formula, space group, system, method, remark, cell volume per atom [Å3/atom], observed
monoclinic HfZrN, "P2/m, monoclinic", -, DFT-PBEsol, -, 15.6, -
rhombohedral Sc₄CoZnAlGa, "R3m, rhombohedral", 1 + 1 superlattice, DFT-PBEsol, -, 17.5, -
orthorhombic SrCaCo₄Ga₄, "F222, orthorhombic", 1 + 1 superlattice, DFT-PBEsol, -, 17.2, -
tetragonal SnS₂ (tin(IV) sulfide), "I4̄2d, tetragonal", -, DFT-r2SCAN, -, 28.8, -
tetragonal Pt₃Rh₃Mg₄In₂, "P4/mmm, tetragonal", 1 + 1 superlattice, r²SCAN+D3(BJ)-ATM, -, 15.6, -
fluorite-type PtIn₂, -, -, WC, -, 21.6, volume = 21.37 Å³/atom (diffraction)
hexagonal TaNbB₄, "P6/mmm, hexagonal", 2 + 2 superlattice, DFT-PBEsol, -, 9.1, -
AgAu, P4/nmm, 2 + 2 superlattice, PBEsol+D3, -, 16.7, -
monoclinic ZrSnS₂Se₂, "Cm, monoclinic", -, r²SCAN+D3(BJ), -, 24.7, -
CaMg2S3, P-3m1, -, PET-OMat-S+D3(BJ) (machine-learned potential), -, 18.8, -
trigonal VMoWSi₃C₆, "P3m1, trigonal", 1 + 1 superlattice, DFT-PBEsol, -, 11.2, -
Rh2AlGa, R-3m, 2 + 2 superlattice, DFT-PBEsol, -, 13.3, -
orthorhombic Sr₂InSi, "Amm2, orthorhombic", -, revTPSS, -, 31.7, -
trigonal Ni₆SnSb, "P3̄m1, trigonal", 2 + 2 superlattice, DFT-PBEsol, -, 12.4, -
tetragonal TlKCdO₂, "I4mm, tetragonal", -, SevenNet-l3i5+D3(BJ) (machine-learned potential), doubtful: it relaxed to a cell whose proportions differ from the given one's by over 8%, 22.0, -
orthorhombic Sr₃Ca₃Zn₂, "Pmma, orthorhombic", 2 + 2 superlattice, SevenNet-l3i5 (machine-learned potential), -, 38.8, -